DFT results

Q: What does DFT-PBE give for TmNi2B2C (I4/mmm)?
A: The lattice constant a is 3.493 Å and the lattice constant c is 10.510 Å.
As measured, it has a = 3.487, c = 10.586 Å (295 K, neutron diffraction).

Q: What does PBE0 give for Lu2O3 (Ia-3)?
A: The isotropic shear modulus is 75.2 GPa, the isotropic Young's modulus is 195 GPa, the isotropic Poisson's ratio is 0.297, the elastic constant C11 is 245 GPa, the elastic constant C12 is 117 GPa and the elastic constant C13 is 117 GPa.
When it is measured, the shear modulus is 69.31 GPa (Mn2O3 type, polycrystal, 293 K, 96% dense, resonance), the Young's modulus is 200 GPa (ceramic) and the Poisson's ratio is 0.287 (Mn2O3 type, polycrystal, 293 K, 96% dense, resonance).

Task: estimate the rVV10 result for Mg2Cu (Fddd).
Answer: lattice constant a 5.268 Å, lattice constant b 9.037 Å and lattice constant c 18.338 Å
Experiment gives Mg2Cu (Fddd) a = 5.284, b = 9.07, c = 18.25 Å (diffraction, on the paper's own axes).

Q: What does r2SCANh give for Pt (Fm-3m)?
A: The lattice constant a is 3.935 Å.
In the lab, it shows a = 3.92 Å (fcc).

Task: estimate the DFT (r2SCAN) result for Ca3WO6 (P21/c).
Answer: formation energy -3.1 eV per atom
In experiments on it, the formation enthalpy is -2930.5 kJ/mol, or -3.0372 eV/atom (298 K).

Task: estimate the r2SCAN+D4 result for YInO3 (P63cm).
Answer: static dielectric constant 12
As measured, it has a static permittivity of 10 (295 K, impedance spectroscopy).

Task: estimate the vdW-DF-cx result for B2 ZrCo (Pm-3m).
Answer: spin moment of Zr 0.00 μB and spin moment of Co 0.00 μB

Q: What does AM05 give for KSi2P3 (C2/c)?
A: The volume is 22 Å³ per atom.
When it is measured, the volume is 22.44 Å³/atom (296 K, diffraction).

Q: What does BLYP give for orthorhombic CsPbBr3 (Pnma)?
A: The bulk modulus is 15 GPa.
Measurements on it find a bulk modulus of 17.5 GPa (orthorhombic perovskite, 300 K, high-pressure synchrotron powder XRD).

Q: What does optB86b-vdW give for Ta3N5 (Cmcm)?
A: The calculated band gap is 1.2 eV.

Q: What does r2SCAN+D4 give for jamesonite (Pb4FeSb6S14)?
A: The volume is 24 Å³ per atom.
As measured, it has a volume of 24.27 Å³/atom (296 K, diffraction).

Q: What does BLYP give for YAG (Y3Al5O12)?
A: The lattice constant a is 12.200 Å.
Experiment gives it a = 12 Å (cubic).

Task: estimate the BLYP result for Sc5Ge3 (P63/mcm).
Answer: lattice constant a 8.029 Å and lattice constant c 6.016 Å
When it is measured, a = 7.94, c = 5.88 Å (hexagonal).

Q: What does B3LYP give for O'3-NaNiO2 (C2/m)?
A: The lattice constant a is 5.417 Å, the lattice constant b is 2.833 Å, the lattice constant c is 5.632 Å and the cell angle β is 111.38 degrees.
Experimentally, NaNiO2 (C2/m) has a = 5.321, b = 2.844, c = 5.582 Å (powder diffraction, on the paper's own axes).

Q: What does HSE06, corrected for spin-orbit coupling give for Bi12SiO20 (I23)?
A: The formation energy is -1.1 eV per atom.

Task: estimate the MS2 result for BaLa2In2S7 (Pbam).
Answer: lattice constant a 11.646 Å, lattice constant b 12.427 Å and lattice constant c 4.071 Å

Task: estimate the MS2 result for rock-salt TbN.
Answer: volume 15 Å³ per atom
Measurements on it find a volume of 15.01 Å³/atom (diffraction).

Q: What does evGW0 give for Pb2O3 (P21/c) (on the r2SCAN structure)?
A: The calculated least direct gap is 2.40 eV.

Task: estimate the HSEsol result for Ru2VGe (Fm-3m).
Answer: spin moment of V 1.07 μB

Q: What does PBE+D3 give for xenotime YPO4 (remark: the highest of several in any direction)?
A: The LO phonon at Γ is 1150 cm⁻¹.

Q: What does r2SCAN-L give for Th3N4 (R-3m)?
A: The volume is 17 Å³ per atom.
Measurements on it find a volume of 16.94 Å³/atom (diffraction).

Q: What does SCAN give for Na2In2GeS6 (Cc)?
A: The lattice constant a is 12.133 Å, the lattice constant b is 7.866 Å, the lattice constant c is 12.367 Å and the cell angle β is 108.86 degrees.
Measurements on Na2In2GeS6 (Cc) find a = 12.165, b = 7.821, c = 12.236 Å (single crystal, 293 K, single-crystal X-ray diffraction, on the paper's own axes).

Task: estimate the PBE+D3 result for Cu2CdSiS4 (Pmn21).
Answer: formation energy -0.5 eV per atom

Q: What does vdW-DF-cx give for α-ThSi2-type LaSi2?
A: The formation energy is -0.7 eV per atom.
Measurements on it find a formation enthalpy of -44.4 kcal/mol, or -0.642 eV/atom (298 K).